First-principles data

According to HSE06@PBE, Al2CdS4 in Fd-3m (at 1.5 GPa) has a computed smallest valence-to-conduction band gap at the same k-point of 3.527 eV. When Al2CdS4 (tetragonal, I-4) at ambient pressure is measured, the band gap is 4.2 eV (approximate).
According to rev-vdW-DF2, As1 Bi1 Ge2 Te5 in P3m1 (ordered, space group P3m1, 30% unlike pairs) has an energy per atom referenced to the P3m1-ordered phase with 20% unlike pairs of 3.589 meV atom⁻¹.
According to MACE-MPA-0 (machine-learned potential), PdNiSi2 in Pmc21 (+2% uniaxial strain along [001], other dimensions held) has a ΔE vs. the undeformed cell of 4.077 meV atom⁻¹ and a σ (uniaxial, tension positive) of 4.745 GPa.
According to SevenNet-l3i5 (machine-learned potential), B12 Ba1 Si1 in P4/mmm has an elastic tensor component C<sub>11</sub> of 293.9 GPa, an elastic tensor component C<sub>12</sub> of 57.38 GPa, an elastic tensor component C<sub>13</sub> of 56.15 GPa, an elastic tensor component C<sub>33</sub> of 314.3 GPa and an elastic tensor component C<sub>44</sub> of -7.82 GPa.
According to PBE, Be2NiInAl2 in Pm (at 12 GPa) has a computed band gap E<sub>g</sub> of 0.00 eV.
According to PBEsol, Ag1 Au1 Pd6 Sn4 in C2/m ((001) in-plane biaxial strain of -1%) has a longest Ag bond length in the first coordination shell of 3.143 Å and a lattice strain perpendicular to the (001) planes of 1.587 %.
According to PBEsol, wurtzite BN (-2% [11-20] uniaxial strain) has a wavenumber of the lowest-lying optical phonon at the Brillouin zone centre (negative if imaginary) of 467.9 cm^-1 and an orientationally averaged electronic relative permittivity ε<sub>r</sub>,∞ of 4.638. In the lab, unstrained BN (phase not stated) shows an electronic permittivity of 4.5 (optical dielectric constant).
According to PBEsol, Ag1 Al1 O2 in P3m1 has a cell volume per atom of 12.3 A^3/atom. Measurements on Ag1 Al1 O2 (P63/mmc) find a volume of 11.09 Å³/atom (diffraction).
At the PBE0@PBE level, ordered In<sub>0.25</sub>Ga<sub>0.75</sub>N in P6<sub>3</sub>mc (shear strain of +3.38% between the [1-100] and [0001] directions) shows a computed band gap E<sub>g</sub> of 2.88 eV. In experiments on In0.25Ga0.75N (alloy, wurtzite, P63mc), the band gap is 2.71 eV (film, spectroscopic ellipsometry).
According to PET-MAD-S 1.6+D3(BJ) (machine-learned potential), S1 Se1 W1 in Pm ((001) in-plane biaxial strain of -3.6%) has a cell volume per atom of 18.3 A^3/atom.
According to LDA, ordered Cd<sub>0.5</sub>Zn<sub>0.5</sub>S in P-4m2 (in the CdZnSe<sub>2</sub> lattice) has a shear modulus (VRH average) of 26.75 GPa, a Hill-averaged Young's modulus of 65.16 GPa, an elastic tensor component C<sub>11</sub> of 77.96 GPa, an elastic tensor component C<sub>12</sub> of 9.47 GPa and an elastic tensor component C<sub>13</sub> of 26.66 GPa.
At the PBEsol level, 3R-MoS<sub>2</sub> in R3m ((0001) in-plane biaxial strain of +0.5%) shows an effective mass of electrons of 0.63 m_0. When MoS2 (P63/mmc) is measured, the electron mass is 0.85 m_e (approximate, electron-doped surface layer, density of order 1e13 cm-2, ARPES).
At the PET-MAD-S 1.6 (machine-learned potential) level, Re3 S4 Ta1 Te4 in R3m (remark: without LO-TO splitting) shows a highest Γ-point phonon frequency of 391 cm^-1.
According to PBE, cubic HfO2 in Fm-3m has a ΔH<sub>f</sub> of -3.39 eV/atom. Experimentally, HfO2 (monoclinic, P21/c) has a formation enthalpy of -1144.7 kJ/mol (298 K).
At the PBE level, Cl5 K1 Sn2 in I4/mcm (at 4 GPa) (remark: without LO-TO splitting) shows a highest Γ-point phonon frequency of 234 cm^-1.
At the mBJ level, BiScO3 in R3c (-0.5% biaxial strain in the (0001) plane) (remark: doubtful) shows a m<sub>h</sub>* (harmonic average over directions) of 1.918 m_0.
According to PET-OMAD-S (machine-learned potential), Al3 W2 in Fmmm has a ΔH<sub>f</sub> of 0.04 eV/atom.
At the PBEsol level, CuAu-ordered GaAlN2 in P-4m2 shows a ΔH<sub>f</sub> of -1.06 eV/atom.
At the PET-OMat-S (machine-learned potential) level, La1 O6 Y3 in R3 shows a cell volume per atom of 15.4 A^3/atom.
According to PBEsol, C2 Nb1 Si1 in P3m1 (-1.2% [0001] uniaxial strain) has a density of states within about 0.4 eV of the Fermi energy of 0.218 states/eV per atom, a ΔE vs. the undeformed cell of 2.145 meV atom⁻¹ and a σ (uniaxial, tension positive) of -4.471 GPa.
At the r2SCAN level, cubic K<sub>2</sub>SiF<sub>6</sub> in Fm-3m (+3% [111] uniaxial strain) shows a computed smallest valence-to-conduction band gap at the same k-point of 8.511 eV. When unstrained K2SiF6 (Fm-3m) is measured, the optical gap is 9.6 eV (powder, 7.3 K, exciton peak in synchrotron VUV luminescence excitation spectrum).
At the PBEsol level, Li2NbOsS6 in R-3 (at 6 GPa) shows a lattice parameter a of 5.929 Å, a length of lattice vector c of 15.58 Å, a density of 5.139 g/cm³, a nearest-neighbor distance averaged over all atoms of 2.325 Å, a shortest Nb nearest-neighbour distance of 2.390 Å and a longest Nb bond length in the first coordination shell of 2.390 Å.
At the PBE level, GeTi3O8 in Cmmm shows a density of 4.552 g/cm³, a nearest-neighbor distance averaged over all atoms of 1.940 Å, a lattice parameter a of 6.508 Å, a unit-cell edge length b of 6.518 Å, a length of lattice vector c of 5.921 Å and an average Ti-site bond length (6 nearest neighbors) of 1.973 Å.
At the LDA level, B2 N1 P1 in Amm2 (remark: doubtful: it includes the strain energy of another functional's geometry) shows a ΔH<sub>f</sub> of -0.30 eV/atom.